Computed values

When NaTaOCl4 [C2] ((100) plane strained biaxially by -1.6%) is calculated with rVV10 (remark: doubtful), the unit cell dimension a is 12.42 angstrom.
We ran r²SCAN on the barium nickel tin oxide BaNi2Sn2O7 [I4/mmm] (remark: not the ground state) and found that its unit cell dimension a is 4.150 angstrom, its c-axis lattice parameter is 16.99 angstrom, its density is 6.857 g/cc and its average nearest-neighbor distance ⟨d_NN⟩ is 2.128 angstrom.
When the gallium aluminum antimonide Ga6AlSb7 [R3m] is calculated with r²SCAN, the unit cell dimension a is 4.342 angstrom, the c-axis lattice parameter is 74.42 angstrom, the density is 5.321 g/cc and the average nearest-neighbor distance ⟨d_NN⟩ is 2.656 angstrom.
When BiGaO3 [Pcca] (+1.5% biaxial strain in the (010) plane) is calculated with r²SCAN, the unit cell dimension a is 5.513 angstrom, the b-axis lattice constant is 5.075 angstrom, the c-axis lattice parameter is 10.12 angstrom, the density is 7.664 g/cc, the average nearest-neighbor distance ⟨d_NN⟩ is 1.918 angstrom and the distance from gallium to the closest atom in its first coordination shell is 1.850 angstrom. In the lab, BiGaO3 (Pcca) shows a = 5.416, b = 5.133, c = 9.937 Å (time-of-flight neutron powder diffraction, on the paper's own axes).
When the beryllium zinc sulfide BeZn4S5 [I-4m2] ((001) plane strained biaxially by -1.2%) is calculated with r²SCAN, the unit cell dimension a is 3.681 angstrom, the c-axis lattice parameter is 26.98 angstrom, the density is 3.914 g/cc, the average nearest-neighbor distance ⟨d_NN⟩ is 2.267 angstrom, the distance from beryllium to the closest atom in its first coordination shell is 2.162 angstrom and the maximum distance from Be to its first-shell neighbors is 2.162 angstrom.
When the silver arsenide Ag3As11 [Cm] ((001) plane strained biaxially by -2%) is calculated with HSE, the unit cell dimension a is 13.93 angstrom, the b-axis lattice constant is 7.998 angstrom, the c-axis lattice parameter is 7.116 angstrom, the density is 5.534 g/cc, the average nearest-neighbor distance ⟨d_NN⟩ is 2.459 angstrom and the distance from silver to the closest atom in its first coordination shell is 2.569 angstrom.
When CsZn2BO3Cl2 [R32] is calculated with r²SCAN, the unit cell dimension a is 4.992 angstrom, the c-axis lattice parameter is 28.93 angstrom, the density is 3.138 g/cc, the average nearest-neighbor distance ⟨d_NN⟩ is 1.929 angstrom and the average bond length from Zn to its 3 closest atoms is 1.951 angstrom.
We ran r²SCAN on MgPt2Ga [I4/mmm] and found that its unit cell dimension a is 4.056 angstrom, its c-axis lattice parameter is 7.261 angstrom, its density is 13.46 g/cc and its average nearest-neighbor distance ⟨d_NN⟩ is 2.722 angstrom.
We ran HSE on spinel Si3N4 ((111) plane strained biaxially by +1%) and found that its unit cell dimension a is 7.757 angstrom, its density is 3.993 g/cc, its average nearest-neighbor distance ⟨d_NN⟩ is 1.808 angstrom, its distance from silicon to the closest atom in its first coordination shell is 1.770 angstrom, its maximum distance from Si to its first-shell neighbors is 1.884 angstrom and its lattice strain perpendicular to the (111) planes is -0.224 %. As measured, Si3N4 (spinel-type high-pressure modification, Fd-3m) has a = 7.738 Å. As measured, unstrained Si3N4 (γ, spinel, Fd-3m) has a density of 4.03 g/cm³.
We ran HSE on ZnCd4S2Se3 [R3m] and found that its unit cell dimension a is 4.197 angstrom, its c-axis lattice parameter is 51.91 angstrom, its density is 5.133 g/cc, its average nearest-neighbor distance ⟨d_NN⟩ is 2.548 angstrom, its distance from cadmium to the closest atom in its first coordination shell is 2.538 angstrom and its maximum distance from Cd to its first-shell neighbors is 2.651 angstrom.
We ran HSE on the gold aluminum telluride AuAlTe2 [I-42d] and found that its unit cell dimension a is 6.262 angstrom, its c-axis lattice parameter is 12.23 angstrom, its density is 6.634 g/cc and its average nearest-neighbor distance ⟨d_NN⟩ is 2.665 angstrom.
When the palladium arsenide PdAs2 [C2/c] is calculated with r²SCAN, the unit cell dimension a is 7.163 angstrom, the b-axis lattice constant is 6.205 angstrom, the c-axis lattice parameter is 6.222 angstrom, the density is 7.118 g/cc, the average nearest-neighbor distance ⟨d_NN⟩ is 2.441 angstrom and the cell angle beta (conventional cell) is 120.1 °. In the lab, PdAs2 (Pa-3) shows a density of 7.9 g/cm³.
We ran r²SCAN on Sc2NiAs [Amm2] (-1% biaxial strain in the (001) plane) and found that its unit cell dimension a is 3.797 angstrom, its b-axis lattice constant is 3.668 angstrom, its c-axis lattice parameter is 10.01 angstrom, its density is 5.325 g/cc, its average nearest-neighbor distance ⟨d_NN⟩ is 2.589 angstrom and its distance from scandium to the closest atom in its first coordination shell is 2.696 angstrom.
We ran r²SCAN on the titanium zinc nitride Ti2ZnN [P63/mmc] and found that its unit cell dimension a is 3.004 angstrom, its c-axis lattice parameter is 13.31 angstrom, its density is 5.589 g/cc and its average nearest-neighbor distance ⟨d_NN⟩ is 2.251 angstrom.
When the rhodium palladium oxide RhPdO2 [R-3m] is calculated with r²SCAN, the unit cell dimension a is 3.036 angstrom, the c-axis lattice parameter is 18.09 angstrom, the density is 8.325 g/cc, the average nearest-neighbor distance ⟨d_NN⟩ is 2.005 angstrom, the distance from oxygen to the closest atom in its first coordination shell is 1.998 angstrom and the maximum distance from O to its first-shell neighbors is 2.027 angstrom. When RhPdO2 (R-3m) is measured, a = 3.024, c = 18.096 Å (295 K, powder X-ray diffraction).
We ran r²SCAN on the Nb-Zn-Pt compound NbZnPt2 [P4/mmm] and found that its unit cell dimension a is 3.966 angstrom, its c-axis lattice parameter is 3.939 angstrom, its density is 14.70 g/cc and its average nearest-neighbor distance ⟨d_NN⟩ is 2.795 angstrom.
When the strontium aluminum oxide Sr3Al2O6 [I4/mmm] ((001) plane strained biaxially by -0.8%) is calculated with r²SCAN, the unit cell dimension a is 3.721 angstrom, the c-axis lattice parameter is 20.30 angstrom, the density is 4.878 g/cc, the average nearest-neighbor distance ⟨d_NN⟩ is 2.035 angstrom, the distance from oxygen to the closest atom in its first coordination shell is 1.802 angstrom and the maximum distance from O to its first-shell neighbors is 1.897 angstrom.
When BaMgCu2 [R3m] is calculated with r²SCAN, the unit cell dimension a is 4.339 angstrom, the c-axis lattice parameter is 18.61 angstrom, the density is 4.741 g/cc and the average nearest-neighbor distance ⟨d_NN⟩ is 2.771 angstrom.
We ran GGA-PBEsol on SrHg [Pm-3m] and found that its unit cell dimension a is 3.922 angstrom, its density is 7.930 g/cc, its average nearest-neighbor distance ⟨d_NN⟩ is 3.397 angstrom and its average bond length from Sr to its 8 closest atoms is 3.397 angstrom. As measured, it has a = 3.93 Å (CsCl type).
We ran r²SCAN on Ti4TaRu3Al2 [P4mm] and found that its unit cell dimension a is 3.048 angstrom, its c-axis lattice parameter is 16.45 angstrom, its density is 7.930 g/cc and its average nearest-neighbor distance ⟨d_NN⟩ is 2.667 angstrom.
We ran r²SCAN on the tantalum arsenide TaAs2 [P6222] (at 10 GPa) and found that its unit cell dimension a is 4.779 angstrom, its c-axis lattice parameter is 7.178 angstrom, its density is 11.61 g/cc, its average nearest-neighbor distance ⟨d_NN⟩ is 2.737 angstrom and its average distance from the As site to its 10 nearest neighbors is 2.760 angstrom. Experimentally, TaAs2 (NbAs2 type, C2/m) at ambient pressure has a density of 10.34 g/cm³ (X-ray density, X-ray diffraction).
We ran rVV10 on the hafnium zirconium platinum sulfide HfZrPtS6 [P3m1] and found that its unit cell dimension a is 3.657 angstrom, its c-axis lattice parameter is 16.86 angstrom, its density is 5.591 g/cc and its average nearest-neighbor distance ⟨d_NN⟩ is 2.529 angstrom.
When HgSbP [P3m1] is calculated with rVV10, the unit cell dimension a is 3.801 angstrom, the c-axis lattice parameter is 7.057 angstrom, the density is 6.645 g/cc and the average nearest-neighbor distance ⟨d_NN⟩ is 2.890 angstrom.
When the cesium gold gallium hydride Cs2AuGaH6 [Cm] is calculated with GGA-PBEsol, the unit cell dimension a is 8.506 angstrom, the b-axis lattice constant is 8.632 angstrom, the c-axis lattice parameter is 6.551 angstrom, the density is 4.787 g/cc, the average nearest-neighbor distance ⟨d_NN⟩ is 1.873 angstrom and the cell angle beta (conventional cell) is 129.0 °.
We ran r²SCAN on the barium rhodium tantalum oxide Ba2RhTaO6 [Fm-3m] and found that its unit cell dimension a is 8.108 angstrom, its density is 8.155 g/cc and its average nearest-neighbor distance ⟨d_NN⟩ is 2.174 angstrom.
When the scandium aluminum gallium nitride Sc2AlGaN4 [C2/m] ((001) plane strained biaxially by +2.4%) is calculated with r²SCAN, the unit cell dimension a is 10.26 angstrom, the b-axis lattice constant is 3.149 angstrom, the c-axis lattice parameter is 5.258 angstrom, the density is 4.851 g/cc, the average nearest-neighbor distance ⟨d_NN⟩ is 2.080 angstrom and the distance from nitrogen to the closest atom in its first coordination shell is 2.030 angstrom.
We ran r²SCAN on magnetite (Fe3O4) [Fd-3m] (at 5 GPa) and found that its unit cell dimension a is 8.384 angstrom, its density is 5.219 g/cc, its average nearest-neighbor distance ⟨d_NN⟩ is 1.946 angstrom, its distance from oxygen to the closest atom in its first coordination shell is 1.906 angstrom, its maximum distance from O to its first-shell neighbors is 2.045 angstrom and its volumetric strain is -2.353 %. Experimentally, Fe3O4 (magnetite (spinel), Fd-3m) at ambient pressure has a = 8.397 Å. Experimentally, Fe3O4 (magnetite, inverse spinel, Fd-3m) at ambient pressure has a density of 5.18 g/cm³.
We ran r²SCAN on B3 BeS and found that its unit cell dimension a is 4.873 angstrom, its density is 2.358 g/cc, its average nearest-neighbor distance ⟨d_NN⟩ is 2.110 angstrom, its distance from beryllium to the closest atom in its first coordination shell is 2.110 angstrom and its maximum distance from Be to its first-shell neighbors is 2.110 angstrom. In the lab, it shows a = 4.865 Å (sphalerite, 298 K) and a density of 2.36 g/cm³ (ZnS type).
When Rb2HfBr4I2 [C2/m] (+2.4% uniaxial strain along [010]) is calculated with r²SCAN, the unit cell dimension a is 13.63 angstrom, the b-axis lattice constant is 7.902 angstrom, the c-axis lattice parameter is 7.804 angstrom, the density is 4.413 g/cc, the average nearest-neighbor distance ⟨d_NN⟩ is 2.899 angstrom and the distance from iodine to the closest atom in its first coordination shell is 2.868 angstrom.
When the cesium scandium sulfide CsScS2 [P63/mmc] (at 3 GPa) is calculated with r²SCAN, the unit cell dimension a is 3.805 angstrom, the c-axis lattice parameter is 15.66 angstrom, the density is 4.092 g/cc, the average nearest-neighbor distance ⟨d_NN⟩ is 2.785 angstrom, the distance from sulfur to the closest atom in its first coordination shell is 2.597 angstrom and the maximum distance from S to its first-shell neighbors is 2.597 angstrom.
When Ca2Pd2CoNiP4 [C222] is calculated with r²SCAN, the unit cell dimension a is 5.674 angstrom, the b-axis lattice constant is 9.583 angstrom, the c-axis lattice parameter is 5.681 angstrom, the density is 5.747 g/cc and the average nearest-neighbor distance ⟨d_NN⟩ is 2.458 angstrom.
When B-Ta2O5 [C2/c] (at 3 GPa) is calculated with r²SCAN, the unit cell dimension a is 12.76 angstrom, the b-axis lattice constant is 4.830 angstrom, the c-axis lattice parameter is 5.497 angstrom, the density is 8.952 g/cc, the average nearest-neighbor distance ⟨d_NN⟩ is 1.888 angstrom and the distance from tantalum to the closest atom in its first coordination shell is 1.836 angstrom. When Ta2O5 (C2/c) is measured, a = 12.785, b = 4.854, c = 5.528 Å (X-ray powder diffraction, on the paper's own axes). When Ta2O5 (β (orthorhombic)) at ambient pressure is measured, the density is 8.18 g/cm³ (296 K).